First-principles data

DFT-HSE06 run on V2OF5 in C2, #5 finished: computed bandgap = 2.76 eV
DFT-r2SCAN run on Ti3Mn in Cmcm finished: computed bandgap = 0.00 eV
DFT-HSE06 run on KTlIn2Cl4 in P2/m, #10 finished: computed bandgap = 2.53 eV
DFT-HSE06 run on LaAg3Se3 in R-3, #148 finished: computed bandgap = 1.83 eV
DFT-HSE06 run on Co2CrS4 in Imma, #74 finished: computed bandgap = 1.46 eV
DFT-HSE06 run on ordered Hg0.75Cd0.25Se in Pmn21, #31 finished: computed bandgap = 0.29 eV
DFT-HSE06 run on Cs4CuP2Cl12 in C2/m, #12 finished: computed bandgap = 2.20 eV
DFT-HSE06 run on Li2CoGaF8 in Cmmm, #65 finished: computed bandgap = 4.35 eV
DFT-r2SCAN run on TlNbF6 in R-3, #148 finished: computed bandgap = 4.54 eV
r2SCAN+rVV10 run on Ba5Ga2Se8 in Cmce, #64 finished: computed bandgap = 2.36 eV
DFT-HSE06 run on scheelite-type calcium molybdenum oxide in I41/a, #88 finished: computed bandgap = 4.88 eV [expt.: band gap = 4.76 eV (single crystal, optical absorption edge)]
DFT-r2SCAN run on Sm2SeO6 in P21/c, #14 (remark: 4f levels left out) finished: computed bandgap = 3.58 eV
DFT-r2SCAN run on MgHfZn3 in Cmcm, #63 finished: computed bandgap = 0.00 eV
DFT-HSE06 run on ZnVO3 in C2/c, #15 finished: computed bandgap = 1.88 eV
DFT-HSE06 run on SrB2S4 in Cccm finished: computed bandgap = 3.46 eV
DFT-HSE06 run on C11H15ClN2O3S in P-1, #2 finished: computed bandgap = 4.47 eV
DFT-HSE06 run on KMgAuSe2 in Cmme finished: computed bandgap = 2.85 eV
DFT-HSE06 run on KLiZn2O3 in P42/mnm, #136 finished: computed bandgap = 3.60 eV
DFT-HSE06 run on disilver telluride (Ag2Te) in P4212, #90 finished: computed bandgap = 0.08 eV [expt.: Ag2Te (P21/c): band gap = 0.06 eV]
DFT-r2SCAN run on Ca3In3Ga in C2/m, #12 finished: computed bandgap = 0.00 eV
DFT-HSE06 run on GaCrSe3 in P21/m finished: computed bandgap = 1.53 eV
DFT-r2SCAN run on Y2RhGa3 in P63/mmc finished: computed bandgap = 0.00 eV
DFT-HSE06 run on ordered AlSeI0.5Br0.5 in Cm, #8 finished: computed bandgap = 2.79 eV
DFT-HSE06 run on CuGa3As2Te2 in P-4m2 finished: computed bandgap = 0.93 eV
DFT-HSE06 run on Li2TlCeBr6 in R3 finished: computed bandgap = 4.38 eV
DFT-HSE06 run on Ho5V2O12 in P-1, #2 (remark: 4f levels left out) finished: computed bandgap = 1.80 eV
DFT-r2SCAN run on CuFeCrTe4 in P4122, #91 finished: computed bandgap = 0.00 eV
r2SCAN+rVV10 run on barium hafnium sulfide (BaHfS3) in C2/m, #12 finished: computed bandgap = 0.63 eV
r2SCAN+rVV10 run on osmium(VII) oxide pentafluoride (OsOF5) in Pnma, #62 finished: computed bandgap = 1.27 eV
DFT-HSE06 run on Gd6NpO12 in R-3, #148 finished: computed bandgap = 3.71 eV
DFT-HSE06 run on K2AgNpO6 in I4/mmm, #139 (remark: Its Ag is formally divalent, but has no moment here. Opposed spins weren't tried, and may lie lower and have a far wider gap, so this state and its values may be false) finished: computed bandgap = 2.04 eV
r2SCAN+U+rVV10 run on KNaMnI4 in P21/m, #11 finished: computed bandgap = 3.76 eV